First-principles data

Task: estimate the PBE result for Hf4Zr3C3N4 [I4mm, tetragonal].
Answer: a-axis lattice constant 3.259 angstrom, lattice parameter c 32.30 angstrom, mass density 10.45 g/cm^3 and average distance from each atom to its closest neighbor 2.287 angstrom

Q: What does PBE give for La2MnRhAl2 [P21/m, monoclinic]?
A: The a-axis lattice constant is 7.198 angstrom, the unit-cell edge length b is 4.450 angstrom, the lattice parameter c is 8.090 angstrom and the ∠(a, c) of the conventional cell is 91.50 °.

Task: estimate the r2SCAN result for HfV2H4 [I41/a] (-0.5% biaxial strain in the (001) plane).
Answer: a-axis lattice constant 5.363 angstrom, lattice parameter c 7.833 angstrom, mass density 8.383 g/cm^3, average distance from each atom to its closest neighbor 1.821 angstrom, shortest bond length from V to its first coordination sphere 1.789 angstrom and maximum first-shell V–neighbour separation r_max 1.817 angstrom

Task: estimate the PBEsol result for L10 TiGa [P4/mmm] (+0.8% biaxial strain in the (001) plane).
Answer: a-axis lattice constant 2.798 angstrom, lattice parameter c 3.887 angstrom, mass density 6.416 g/cm^3, average distance from each atom to its closest neighbor 2.773 angstrom, shortest bond length from Ga to its first coordination sphere 2.773 angstrom and maximum first-shell Ga–neighbour separation r_max 2.798 angstrom

When GeS (Pnma) is measured, a = 10.44, b = 3.65, c = 4.3 Å (diffraction, on the paper's own axes). When unstrained GeS (Pnma) is measured, the density is 4.24 g/cm³ (single crystal, 298 K).
Task: estimate the rev-vdW-DF2 result for orthorhombic GeS [Pnma] (+1% uniaxial strain along [010]).
Answer: a-axis lattice constant 10.56 angstrom, unit-cell edge length b 3.724 angstrom, lattice parameter c 4.226 angstrom, mass density 4.184 g/cm^3, average distance from each atom to its closest neighbor 2.455 angstrom and shortest bond length from Ge to its first coordination sphere 2.455 angstrom

Q: What does PBEsol give for In3GaN4 [C2/m, monoclinic] (ε_biax = +0.8% in the (001) plane)?
A: The a-axis lattice constant is 10.26 angstrom, the unit-cell edge length b is 4.619 angstrom, the lattice parameter c is 9.036 angstrom, the mass density is 8.166 g/cm^3, the average distance from each atom to its closest neighbor is 2.191 angstrom and the shortest bond length from Ga to its first coordination sphere is 2.101 angstrom.

Measurements on BaZn2As2 (Pnma) find a = 10.01, b = 4.246, c = 10.91 Å (diffraction, on the paper's own axes).
Q: What does LDA give for BaZn2As2 [Pnma] (-3% uniaxial strain along [100])?
A: The a-axis lattice constant is 9.442 angstrom, the unit-cell edge length b is 4.221 angstrom, the lattice parameter c is 10.74 angstrom, the mass density is 6.487 g/cm^3, the average distance from each atom to its closest neighbor is 2.603 angstrom and the shortest bond length from As to its first coordination sphere is 2.436 angstrom.

Q: What does PBE+U give for Li4Mn5Fe3O16 [Cm, monoclinic]?
A: The a-axis lattice constant is 10.27 angstrom, the unit-cell edge length b is 5.838 angstrom, the lattice parameter c is 9.518 angstrom and the ∠(a, c) of the conventional cell is 92.30 °.

Q: What does PBE+U give for NaEuHf2F11 [I4/m, tetragonal]?
A: The a-axis lattice constant is 8.168 angstrom and the lattice parameter c is 11.68 angstrom.

Task: estimate the PBE result for B5AlN6 [R3, rhombohedral].
Answer: a-axis lattice constant 4.614 angstrom, lattice parameter c 13.05 angstrom, mass density 3.418 g/cm^3, average distance from each atom to its closest neighbor 1.598 angstrom, shortest bond length from Al to its first coordination sphere 1.813 angstrom and maximum first-shell Al–neighbour separation r_max 1.814 angstrom

Experimentally, SnPSe3 (P21/c) has a = 6.808, b = 7.682, c = 11.667 Å (single crystal, 293 K, single-crystal X-ray diffraction, on the paper's own axes) and a density of 5.056 g/cm³ (single crystal, calculated from X-ray cell).
Task: estimate the PBE result for SnPSe3 [P21/c, monoclinic].
Answer: a-axis lattice constant 6.954 angstrom, unit-cell edge length b 7.856 angstrom, lattice parameter c 12.03 angstrom, mass density 4.723 g/cm^3, average distance from each atom to its closest neighbor 2.355 angstrom and ∠(a, c) of the conventional cell 124.2 °

Experimentally, NiGe (Pnma) has a = 5.4, b = 3.45, c = 5.85 Å (powder, X-ray diffraction, on the paper's own axes).
Q: What does PBE give for MnP-type nickel monogermanide (ε_[010] = +2%, uniaxial)?
A: The a-axis lattice constant is 5.357 angstrom, the unit-cell edge length b is 3.551 angstrom, the lattice parameter c is 5.805 angstrom, the mass density is 7.900 g/cm^3, the average distance from each atom to its closest neighbor is 2.356 angstrom and the shortest bond length from Ni to its first coordination sphere is 2.356 angstrom.

Task: estimate the r2SCAN result for Pb3Zr2TiO9 [Pm, monoclinic] (ε_biax = +0.8% in the (010) plane).
Answer: a-axis lattice constant 4.277 angstrom, unit-cell edge length b 4.050 angstrom, lattice parameter c 12.32 angstrom, mass density 7.751 g/cm^3, average distance from each atom to its closest neighbor 2.053 angstrom and shortest bond length from Zr to its first coordination sphere 1.994 angstrom

Task: estimate the PBE result for Mn3Ir2Al3 [P-6m2] (+2% uniaxial strain along [0001]).
Answer: a-axis lattice constant 4.242 angstrom, lattice parameter c 7.959 angstrom, mass density 8.439 g/cm^3, average distance from each atom to its closest neighbor 2.532 angstrom, shortest bond length from Al to its first coordination sphere 2.449 angstrom and maximum first-shell Al–neighbour separation r_max 2.813 angstrom

Q: What does PBE give for DyFe8NiSi2 [I41/amd, tetragonal]?
A: The a-axis lattice constant is 9.949 angstrom and the lattice parameter c is 6.187 angstrom.

In experiments on WO3 (P21/c) at ambient pressure, the density is 7.16 g/cm³. In experiments on WO3 (monoclinic, P21/c), a = 7.297, b = 7.528, c = 7.68 Å (powder, P21/n setting, XRD Rietveld refinement, on the paper's own axes).
Q: What does PBE give for γ-tungstia (under 2 GPa)?
A: The a-axis lattice constant is 7.609 angstrom, the unit-cell edge length b is 7.446 angstrom, the lattice parameter c is 7.737 angstrom, the mass density is 7.027 g/cm^3, the average distance from each atom to its closest neighbor is 1.812 angstrom and the shortest bond length from O to its first coordination sphere is 1.788 angstrom.

Experiment gives Li3Au (Fm-3m) a = 6.302 Å (diffraction).
Q: What does LDA give for Li3Au [Fm-3m]?
A: The a-axis lattice constant is 6.101 angstrom, the mass density is 6.370 g/cm^3 and the average distance from each atom to its closest neighbor is 2.642 angstrom.

Task: estimate the PBE result for Zr3CN [R3c] (+1.2% biaxial strain in the (0001) plane).
Answer: a-axis lattice constant 5.781 angstrom, lattice parameter c 15.84 angstrom, mass density 6.513 g/cm^3, average distance from each atom to its closest neighbor 2.296 angstrom, shortest bond length from Zr to its first coordination sphere 2.291 angstrom and maximum first-shell Zr–neighbour separation r_max 2.350 angstrom

Q: What does PBE give for sodium trifluorozincate (NaZnF3) [Cmcm, orthorhombic] (under 16 GPa)?
A: The a-axis lattice constant is 2.956 angstrom, the unit-cell edge length b is 9.476 angstrom, the lattice parameter c is 7.254 angstrom, the mass density is 4.753 g/cm^3, the average distance from each atom to its closest neighbor is 2.034 angstrom and the mean distance between the sodium site and the 6 closest atoms is 2.244 angstrom.

Q: What does PBE+U give for Li3Ni3TiO8 [C2/c, monoclinic]?
A: The a-axis lattice constant is 10.35 angstrom, the unit-cell edge length b is 5.740 angstrom, the lattice parameter c is 10.22 angstrom and the ∠(a, c) of the conventional cell is 111.3 °.

Q: What does PBEsol give for GeSi3O8 [C2, monoclinic]?
A: The a-axis lattice constant is 7.102 angstrom, the unit-cell edge length b is 7.097 angstrom, the lattice parameter c is 6.998 angstrom, the mass density is 2.682 g/cm^3, the average distance from each atom to its closest neighbor is 1.632 angstrom and the ∠(a, c) of the conventional cell is 90.27 °.

Q: What does PBE+U give for V2TeO6 [P42/mnm, tetragonal]?
A: The a-axis lattice constant is 4.662 angstrom and the lattice parameter c is 9.303 angstrom.

Task: estimate the PBEsol result for Sr2NbTiO6 [P4/mmm, tetragonal] (ε_biax = +1.5% in the (001) plane).
Answer: a-axis lattice constant 4.019 angstrom, lattice parameter c 7.861 angstrom, mass density 5.389 g/cm^3, average distance from each atom to its closest neighbor 2.131 angstrom, shortest bond length from O to its first coordination sphere 1.949 angstrom and maximum first-shell O–neighbour separation r_max 2.009 angstrom

Task: estimate the PBEsol result for HfTi3O8 [P2/m, monoclinic] (ε_biax = -1% in the (001) plane).
Answer: a-axis lattice constant 4.593 angstrom, unit-cell edge length b 2.989 angstrom, lattice parameter c 9.403 angstrom, mass density 5.790 g/cm^3, average distance from each atom to its closest neighbor 1.964 angstrom and shortest bond length from Hf to its first coordination sphere 2.032 angstrom